At the r²SCAN+rVV10 level, tetragonal Ni4P3 (No. 123) (spin-unpolarized) shows a volume per atom of 14 Å^3/atom. According to DFT-r2SCAN, BeB9O13(OH)3 (P1) has a volume per atom of 7 Å^3/atom. According to DFT-r2SCAN, orthorhombic BiNbO4 (bismuth niobate) (No. 36) has a magnetization M of 0.0 μB/atom. According to DFT-PBEsol, the trigonal Sr7Ni2Pd15(0001) surface (No. 164) has a surface energy of 1.1 J/m2. At the DFT-r2SCAN level, MnPd4 (I4/m) shows a D_calc of 10.71 g/cm^3, a ΔE vs. competing phases of 9 meV atom⁻¹, an E_coh of 4.22 eV atom⁻¹ and a DOS at the Fermi level of 0.97 per eV per atom. At the DFT-r2SCAN level, orthorhombic MnIrSi (No. 62) shows a shear modulus of 92 GPa and an elastic modulus of 235 GPa. According to DFT-r2SCAN, RhTaO4 (I41md) has a D_calc of 8.58 g/cm^3, a ΔE vs. competing phases of 12 meV atom⁻¹ and an E_coh of 6.31 eV atom⁻¹. At the r²SCAN+U level, monoclinic Cu24Fe2O15 (No. 5) shows a maximum local moment m_max of 3.64 μB, a Js of 0.00 T and a magnetic energy difference ΔE = E_other − EFM (lowest-energy other order) of -223 meV per magnetic atom. At the DFT-r2SCAN level, the orthorhombic MgTi5Cr6Ge6(211) surface (No. 38) shows a surface energy of 1.8 J/m2. According to DFT-r2SCAN, 4H-SiC (P63mc) has an E_form of -0.3 eV atom⁻¹. When it is measured, the formation enthalpy is -66.6 kJ/mol, or -0.345 eV/atom (4H). According to AMSET (on r²SCAN's bands), orthorhombic PbMg2O4 (No. 74) has a μe in the photovoltaic cell of 199.2 cm² V⁻¹ s⁻¹ and a hole mobility in the cell of 4.4 cm² V⁻¹ s⁻¹. At the B3LYP level, orthorhombic PtWO4 (No. 65) shows a computed band-gap energy of 1.0 eV. At the DFT-r2SCAN level, orthorhombic ZrFeAl4 (No. 63) shows a compression modulus of 112 GPa. At the DFT-r2SCAN level, tetragonal Ba3InN3 (No. 129) shows a magnetization M of 0.0 μB/atom. At the DFT-r2SCAN level, Li2AuF6 (P42/mnm) shows a ΔE vs. competing phases of 44 meV atom⁻¹. According to DFT-r2SCAN, Hf3Fe2CuSn3 (P-62m) has a computed band-gap energy of 0.0 eV. At the DFT-HSE06 level, monoclinic calcium ferrate(IV) shows a computed band-gap energy of 0.9 eV. At the DFT-r2SCAN level, orthorhombic Fe3CoB3 (No. 63) shows a D_calc of 7.11 g/cm^3, a ΔE vs. competing phases of 58 meV atom⁻¹, an E_coh of 5.53 eV atom⁻¹ and a DOS at the Fermi level of 0.55 per eV per atom. According to r²SCAN+rVV10, the rock-salt tin selenide(110) surface (No. 225) has a surface energy of 0.4 J/m2. At the DFT-r2SCAN level, rhombohedral Co7H (No. 166) shows a computed band-gap energy of 0.0 eV. At the DFT-HSE06 level, wurtzite manganese(II) oxide shows a volume per atom of 13 Å^3/atom. In experiments on it, the volume is 13.26 Å³/atom (diffraction). At the r²SCAN+rVV10 level, the monoclinic Tl4In2Se5(100) surface (No. 14) shows a surface energy of 0.2 J/m2. At the r²SCAN+rVV10 level, trigonal Hg3Cd4Te6I2 (No. 156) shows a computed direct band gap of 0.98 eV. According to r²SCAN+DMFT at 600 K with a fixed double counting, paramagnetic, hexagonal Ca2ZrCrC2N2 (No. 194) (double counting: fixed, bands: r2scan, kelvin: 600) has a DMFT gap in the paramagnetic phase of 0.0 eV, a maximum persistent local magnetic moment along one axis in the paramagnetic state (DMFT) of 0.70 μB and a largest single-axis instantaneous local moment from dynamical mean-field theory of 1.99 μB. At the r²SCAN+U level, rhombohedral CaVO2 (No. 166) shows a computed direct band gap of 2.58 eV. According to DFT-HSE06, rhombohedral MgZrN2 (No. 166) has a computed band-gap energy of 2.0 eV. At the DFT-r2SCAN level, rhombohedral Y3InN4 (No. 166) shows a shear modulus of 104 GPa and an elastic modulus of 260 GPa. According to DFT-r2SCAN, monoclinic Hf3Te (No. 12) (spin-unpolarized) has a computed band-gap energy of 0.0 eV. According to DFT-HSE06, hexagonal MgSiO3 (magnesium metasilicate) (No. 194) has a computed band-gap energy of 4.9 eV. In experiments on MgSiO3 (enstatite, Pbca), the band gap is 8.8 eV (300 K, normal-incidence specular reflectance). At the DFT (LDA) level, beta-dicalcium silicate (No. 14) shows a compression modulus of 119 GPa. When it is measured, the bulk modulus is 103 GPa (powder). According to DFT-r2SCAN, orthorhombic Mg2SbN3 (No. 37) (spin-unpolarized) has a D_calc of 3.52 g/cm^3 and an E_coh of 3.74 eV atom⁻¹. According to DFT-r2SCAN, cubic AlN (aluminum nitride) (No. 205) has a D_calc of 3.40 g/cm^3, a ΔE vs. competing phases of 459 meV atom⁻¹ and an E_coh of 5.36 eV atom⁻¹. Experimentally, AlN (P63mc) has a density of 3.3 g/cm³ (ceramic, 99% purity) and a cohesive energy of 5.76 eV per atom (heats of formation).